First-principles data

* antifluorite K2PtCl6: PBEsol V/N 25 Å^3/atom; vs measured: volume = 25.00 Å³/atom (20 K, diffraction)
* TaNb2N3 [P-6m2]: PBEsol formation energy per atom -1.3 eV atom⁻¹
* RuCu2 [I4/mmm]: PBEsol product of resistivity and electron mean free path in the ab plane 4.782 10⁻¹⁶ Ω m², product of resistivity and electron mean free path along the c direction 16.95 10⁻¹⁶ Ω m²
* zincblende BeS [F-43m]: PBE0@PBE calculated bandgap energy 4.7 eV; vs measured: band gap = 5.5 eV
* wurtzite AlP [P63mc]: PBEsol elastic stiffness c33 172.3 GPa, elastic stiffness c44 36.11 GPa, ν (Hill average) 0.282, calculated Vickers hardness (empirical relation) 6.691 GPa, longitudinal sound velocity vl (polycrystalline) 7.870 km/s, transverse acoustic velocity vT in polycrystalline form 4.339 km/s; vs measured: AlP (zincblende, F-43m): Vickers hardness = 9.4 GPa
* AuCu3-type YIn3 [Pm-3m], +1% biaxial strain in (001), no Poisson relaxation: PBEsol mean nearest-neighbour distance 3.244 Å, minimum distance from Y to its nearest neighbors 3.244 Å, maximum distance from Y to its first-shell neighbors 3.261 Å
* Nb2CN [P4/mmm]: PBEsol lowest zone-center optical phonon frequency (negative if imaginary) 162.3 1/cm
* 2H-SnS2 [P-3m1], +0.8% biaxial strain in the (0001) plane: LDA calculated minimum direct band gap 1.242 eV; vs measured: unstrained SnS2 (CdI2 type, P-3m1): smallest direct gap = 2.88 eV (single crystal, forbidden direct transitions, optical absorption)
* Hf2ZrNbN4 [I-4m2]: SevenNet-l3i5 (machine-learned potential) lowest zone-center optical phonon frequency (negative if imaginary) 104.1 1/cm
* AlTaCN [P3m1]: LAK (remark: doubtful: it includes the strain energy of another functional's geometry) formation energy per atom -0.6 eV atom⁻¹
* ZnHgSeTe [R3m]: PET-OMAD-S (machine-learned potential) B0 47 GPa
* GaBAs2 [R3m], +2.4% biaxial strain in the (0001) plane, other dimensions held: PBE0@PBE calculated bandgap energy 1.5 eV
* Li2O [Fm-3m]: GW (G0W0 from PBEsol) calculated bandgap energy 7.4 eV; vs measured: band gap = 8.0 eV (single crystal)
* YGa2 [P6/mmm], (0001) plane strained biaxially by +3.6%: AM05 (remark: doubtful) energy difference ΔE with respect to the unstrained lattice 10.28 meV atom⁻¹
* LaAl4 [I4/mmm]: r2SCAN phonon-limited basal-plane resistivity at 300 K 25.58 micro-ohm cm, phonon-limited resistivity along the c axis at 300 K 20.23 micro-ohm cm, electron-phonon coupling parameter 0.535, mean free path of electrons at 300 K 6.421 nm
* Tl2CdCl4 [I4/mmm]: vdW-DF2 B0 23 GPa
* cubic Rb2S, (001) plane strained biaxially by +0.8%: PBE+D3(BJ) calculated bandgap energy 2.0 eV
* TiTaGe2 [Pmmm]: r2SCAN density of electronic states g(E) within roughly 0.2 eV on either side of the Fermi level 0.695 states/eV per atom, average Fermi velocity 4.089 10⁵ m/s, directionally averaged bare plasma frequency 5.559 eV, direction-averaged ρλ 9.525 10⁻¹⁶ Ω m²
* zincblende InP, pressure: 6 GPa: rSCAN hole effective mass (harmonic mean over directions) 0.198 mₑ; vs measured: InP (F-43m) at ambient pressure: hole mass = 0.4 m_e (averaged)
* NbMo [P4/mmm], 3:3 superlattice: PBEsol formation energy per atom -0.1 eV atom⁻¹
* CuAu-ordered GaAlAs2 [P-4m2], -2.4% uniaxial strain along [001]: GFN1-xTB (tight binding) energy difference ΔE with respect to the unstrained lattice 2.032 meV atom⁻¹, uniaxial stress σ (positive in tension) -1.139 GPa
* diamond (C), +0.8% strain applied along the [001] axis: PBE average electron effective mass 0.40 mₑ; vs measured: unstrained C (diamond, Fd-3m): electron mass = 0.386 m_e (single crystal, conductivity, time-resolved cyclotron resonance)
* Si2N2O [Cmc21], at 3 GPa: PBE0 calculated minimum direct band gap 7.505 eV
* GeC [R-3m], (0001) plane strained biaxially by +1.2%: PBEsol B0 148 GPa
* InAlPAs [P3m1], (0001) plane strained biaxially by -0.75%: PBEsol transverse acoustic velocity vT in polycrystalline form 2.819 km/s, Debye temperature ΘD from the average sound velocity 325.8 K
* CsCl-type LiAg [Pm-3m], +2% biaxial strain in the (110) plane: PBEsol density of electronic states g(E) within roughly 0.2 eV on either side of the Fermi level 0.292 states/eV per atom, average Fermi velocity 10.14 10⁵ m/s, directionally averaged bare plasma frequency 7.590 eV, direction-averaged ρλ 9.504 10⁻¹⁶ Ω m², energy difference ΔE with respect to the unstrained lattice 2.424 meV atom⁻¹, mean in-plane normal stress in the tension-positive convention 1.356 GPa
* CaZn2Sb2 [P-3m1], pressure: 0.5 GPa: r2SCAN a-axis length 4.428 Å, length of lattice vector c 7.431 Å, density ρ 5.452 g/cc, mean nearest-neighbour distance 2.786 Å, minimum distance from Ca to its nearest neighbors 3.197 Å, maximum distance from Ca to its first-shell neighbors 3.197 Å; vs measured: CaZn2Sb2 (P-3m1) at ambient pressure: a = 4.441, c = 7.464 Å (diffraction)
* cubic Laves phase SrPd2: LDA density of electronic states g(E) within roughly 0.2 eV on either side of the Fermi level 0.488 states/eV per atom
* MoAg [Pmma]: PBE (remark: without LO-TO splitting) highest Γ-point phonon frequency 194 1/cm
* hcp Cd [P6_3/mmc], pressure: 1 GPa: WC calculated bandgap energy 0.0 eV; vs measured: Cd (P63/mmc) at ambient pressure: band gap = 0 eV (a metal, no gap)
* rhombohedral Al4C3 [R-3m]: PBEsol Debye temperature ΘD from the average sound velocity 904.8 K
* Hf2Li [I4/mmm]: PBE lowest zone-center optical phonon frequency (negative if imaginary) 126.3 1/cm